Calculated properties

| crystal | symmetry | case | theory | remark | result | experiment |
|---|---|---|---|---|---|---|
| Sn3Ge3S3Te2Se | Cm | - | PET-MAD-S 1.6 (machine-learned potential) | - | formation enthalpy -0.24 eV per atom | - |
| Sr2PtAl | R3m | - | DFT-HSE06 | - | lowest ω_opt(Γ) (< 0 if imaginary) 68.29 cm^-1 | - |
| HfTiNbN3 | I4mm | 4.5 GPa | DFT-PBEsol | - | mean density of states in a window of roughly ±0.2 eV centred on EF 0.381 states/eV per atom | - |
| NbPt2 | Fd-3m | - | DFT-r2SCAN | - | average volume per atom 16.5 Å³ per atom | NbPt2 (Immm): volume 15.60 Å³/atom (diffraction) |
| Li2Ba2ZrS5 | C2/m | +1% biaxial strain in the (001) plane | evGW0@r²SCAN | - | theoretical electronic band gap 2.49 eV | - |
| ZrNi6P4 | P-6m2 | - | DFT-PBEsol | - | elastic stiffness constant C33 315.7 GPa; elastic stiffness constant C44 65.03 GPa; ν (Hill average) 0.351; vL (polycrystal) 6.389 km s⁻¹; vt (polycrystal) 3.063 km s⁻¹; elastic Debye temperature θD 451.9 K | - |
| Ba2TiPtO6 | Fm-3m | - | DFT-PBEsol | doubtful | static k value 36.3 | - |
| BaCdOSe | P63mc | +1.5% biaxial strain in the (0001) plane, other dimensions held | DFT-PBEsol | - | static k value 12.6 | - |